Computed values

Q: What does r2SCAN+D3(BJ) give for the neutral Se vacancy (V_Se) (site 6 of 6) in ordered W0.5Mo0.5Se1.5Te0.5 (space group P3m1, no. 156) (36-atom supercell, referenced to the pure elements)?
A: The defect formation energy is 3.3 eV.

Task: estimate the DFT (PBE) result for NiPtCo(010) surface (space group Imm2, no. 44) (7.3 Å slab).
Answer: net moment 1.0 μB/atom

Task: estimate the DFT (r2SCAN) result for orthorhombic NiGe(010) surface (6.9 Å slab).
Answer: work function 4.7 eV

Q: What does DFT (PBEsol) give for the (11-20) surface of CdZnTe2 (space group P3m1) (8.8 Å film)?
A: The mean distance to the nearest neighbour is 2.633 Å, the distance between the film's outermost nuclei is 7.361 Å and the shortest distance between two atoms is 2.562 Å.

Q: What does DFT (PBEsol) give for CuCo3 (space group Pm-3m, no. 221)?
A: The volume is 11 Å³/atom.

Q: What does SevenNet-0 (machine-learned potential) give for a neutral Se-on-Hg antisite (next to 3 S and 1 Se) in Hg2Zn2S3Se (space group P3m1) (32-atom cell, from the pure elements)?
A: The defect formation energy is 1.3 eV.

Q: What does HSE06@PBE give for ordered Hf0.5Zr0.5O2(100) surface (space group P21, no. 4) (15.1 Å slab)?
A: The calculated smallest direct gap is 5.403 eV.

Task: estimate the DFT (PBEsol) result for VTiSi4(010) surface (space group Amm2, no. 38) (3.5 Å slab).
Answer: density of states within about 0.2 eV of the Fermi level 1.238 states/eV per atom

Q: What does DFT (PBEsol) give for ZB InP?
A: The volume is 25 Å³/atom.
As measured, it has a volume of 25.27 Å³/atom (diffraction).

Q: What does DFT (PBEsol) give for Hf3Sb(0001) surface (space group P63/mmc, no. 194) (7.7 Å slab) (remark: doubtful: it includes the strain energy of another functional's geometry)?
A: The surface energy is 1.4 J/m2.

Q: What does PW91 give for ordered NbAs0.25P0.75 (space group Cc, no. 9)?
A: The calculated gap between filled and empty levels is 0.000 eV.

Q: What does DFT (PBEsol) give for NbS2 (space group I41/amd)?
A: The volume is 18 Å³/atom.